Simulation summary

BaBi2O6 (space group P-31m, no. 162) by WC => cell volume per atom 17.9 Å³ per atom
N8Si5Zr (space group F-43m, no. 216) by DFT-HSE06 => cell volume per atom 9.1 Å³ per atom
AlAs2B2P (space group Imm2, no. 44), under uniaxial strain of -1% in the [010] direction by PET-OMat-S (machine-learned potential) => cell volume per atom 16.0 Å³ per atom
GaLi3 (space group Fm-3m, no. 225), (110) biaxial strain, ε = -3.6% by DFT-r2SCAN => cell volume per atom 15.0 Å³ per atom
Mo4W3Al (space group Pmmm) by SOGGA => cell volume per atom 15.3 Å³ per atom
ClCs (space group P63/mmc, no. 194) by PET-OMat-S (machine-learned potential) => cell volume per atom 44.3 Å³ per atom [measured: ClCs (Pm-3m): volume = 34.84 Å³/atom (diffraction)]
AgCu2O6ScY2 (space group C2, no. 5) by DFT (LDA) => cell volume per atom 14.2 Å³ per atom
Fe2MnTi3 (space group P4/mmm, no. 123), 8 GPa by DFT-r2SCAN => cell volume per atom 12.4 Å³ per atom